Benchmark for baddeleyite TiO2

### Volume
| source | value | notes |
|---|---|---|
| HSE06+D3 | 9.32 Å³/atom | calculated |
| r2SCAN+D3(BJ) | 9.565 Å³/atom | calculated |
| PBEsol | 9.559 Å³/atom | calculated |
| PET-MAD-S 1.6 (machine-learned potential) | 9.829 Å³/atom | calculated |
| SevenNet-l3i5 (machine-learned potential) | 9.937 Å³/atom | calculated |
| vdW-DF-C09 | 9.563 Å³/atom | calculated |
| r2SCAN+D3(BJ)-ATM | 9.599 Å³/atom | calculated |
| PBE | 9.966 Å³/atom | calculated |
| HSE06 | 9.59 Å³/atom | calculated |
| LDA+U | 9.524 Å³/atom | calculated |
| LDA | 9.282 Å³/atom | calculated |
| PET-OMAD-S (machine-learned potential) | 9.533 Å³/atom | calculated |
| r2SCAN | 9.673 Å³/atom | calculated |
| optB88-vdW | 9.801 Å³/atom | calculated |
| lab | 8.68 Å³/atom | diffraction |

### Bulk modulus
| source | value | notes |
|---|---|---|
| PBE | 122.1 GPa | calculated |
| PET-OMAD-S (machine-learned potential) | 199.1 GPa | calculated |
| PBEsol | 196.9 GPa | calculated |
| r2SCAN | 186 GPa | calculated |
| PET-OMat-S (machine-learned potential) | 142.6 GPa | calculated |
| HSE06 | 175.2 GPa | calculated |
| r2SCAN+rVV10 | 201 GPa | calculated |
| lab | 290 GPa | powder, high-pressure X-ray diffraction |
| lab | 304 GPa | powder, X-ray diffraction at 15-42 GPa |

### Density
| source | value | notes |
|---|---|---|
| PBEsol | 4.624 g/cm³ | calculated |
| HSE06 | 4.61 g/cm³ | calculated |
| r2SCAN | 4.57 g/cm³ | calculated |
| r2SCAN+rVV10 | 4.61 g/cm³ | calculated |
| HSE06+D3 | 4.74 g/cm³ | calculated |
| PBE | 4.435 g/cm³ | calculated |
| LDA | 4.78 g/cm³ | calculated |
| r2SCANh | 4.61 g/cm³ | calculated |
| lab | 4.72 g/cm³ | akaogiite |